First-principles data

BaSrMgMoO6 (space group F-43m) (at 10 GPa) was studied in HSE06, where its computed band gap equals 3.52 eV.
SnSi₄Ge₂C₃ (space group Cm) was studied in vdW-DF3-opt1 (remark: doubtful: it includes the strain energy of another functional's geometry), where its E_f equals 0.28 eV atom⁻¹.
InTe (indium monotelluride) (space group R3̄m) (-0.8% equibiaxial strain in (0001)) was studied in rev-vdW-DF2, where its mean atomic volume equals 36.0 Å^3/atom. Experiment gives unstrained InTe (Fm-3m) a volume of 29.22 Å³/atom (diffraction).
Sr₂PdTeO₆ (space group C2/m) was studied in LDA, where its computed Eg (direct) equals 1.426 eV.
Within optB88-vdW, Cd₂HfO₄ (cadmium hafnium oxide) (space group C2/m) (remark: without LO-TO splitting) is found to have a top zone-centre optical mode of 662 cm^-1.
intermetallic LaRhAu₂ (space group I4/mmm) was studied in r2SCAN, where its mean atomic volume equals 19.8 Å^3/atom.
intermetallic ZrTa₂Al₄ (space group I4/mmm) was studied in rev-vdW-DF2 (remark: doubtful: the average over energy may be far from the value at the Fermi level itself, and can even change the other way), where its DOS near EF (about ±0.2 eV) equals 0.329 states/eV per atom.
Within r2SCAN, GeSn9 (space group R3m) (+3% biaxial strain in the (0001) plane, other dimensions held) is found to have a DOS near EF (about ±0.2 eV) of 0.070 states/eV per atom, a strain energy of 19.50 meV/atom and a mean in-plane stress σ∥ (positive = tensile) of 2.837 GPa.
ScInAl₂O₆ (scandium indium aluminum oxide) (space group P3̄m1) was studied in SevenNet-l3i5 (machine-learned potential), where its lowest zone-center optical phonon frequency (negative if imaginary) equals 108.4 cm^-1.
Within PBEsol, BeCd₃Te₃Se (space group R3m) (remark: doubtful) is found to have a direction-averaged optical dielectric constant of 8.424 and a directionally averaged long-wavelength refractive index of 2.902.
intermetallic ZrNbSn (space group I4/mmm) (+3% equibiaxial strain in (110)) was studied in PBEsol, where its mean atomic volume equals 21.6 Å^3/atom.
intermetallic Mg₂ZrPt₃ (space group P4/mmm) was studied in HSE06, where its computed band gap equals 0.00 eV.
CsRbLi2Mg2O4 (space group Cm) was studied in PBEsol+D3 (remark: doubtful: it includes the strain energy of another functional's geometry), where its E_f equals -2.13 eV atom⁻¹.
intermetallic HfAuGa (space group F4̄3m) ((001) plane strained biaxially by +3%, remaining dimensions unchanged) was studied in TM, where its computed Eg (direct) equals 0.707 eV.
Within r2SCAN, intermetallic K₂NaBi (space group F4̄3m) is found to have a crystal density of 3.692 g cm⁻³, a nearest-neighbor distance averaged over all atoms of 3.565 angstrom, a lattice parameter a of 8.233 angstrom and a ⟨dNN⟩ (Bi site, 8-fold coordination) of 3.565 angstrom.
TiAuB (titanium gold boride) (space group P3̄m1) was studied in HSE06, where its computed band gap equals 0.00 eV.
Within LDA, intermetallic PtPdCu₆ (space group P4/mmm) is found to have a DOS near EF (about ±0.2 eV) of 0.394 states/eV per atom.
InGa₃TeSe₂S (space group Cm) was studied in HSE06+D3(BJ), where its mean atomic volume equals 25.6 Å^3/atom.
In₄AlSb₅ (indium aluminum antimonide) (space group I4̄) was studied in PET-MAD-S 1.6 (machine-learned potential), where its mean atomic volume equals 33.8 Å^3/atom.
Sr₃Ti₂PbO₉ (strontium titanium lead oxide) (space group P3̄m1) was studied in HSE06, where its mean atomic volume equals 12.8 Å^3/atom.
Ca₃GeS₄ (space group Pmm2) was studied in PBEsol, where its mean atomic volume equals 21.8 Å^3/atom.
Within r2SCAN, LiHg₂BSe₄ (space group I4̄) (+1.5% equibiaxial strain in (001)) (remark: doubtful) is found to have a direction-averaged optical dielectric constant of 8.632 and a directionally averaged long-wavelength refractive index of 2.938.
Be₃Mg₅S₆Se₂ (space group P3m1) was studied in r2SCAN, where its E_f equals -1.35 eV atom⁻¹.
Rb2NaInF6 (space group Fm-3m) was studied in LDA+SOC, where its E_f equals -2.94 eV atom⁻¹.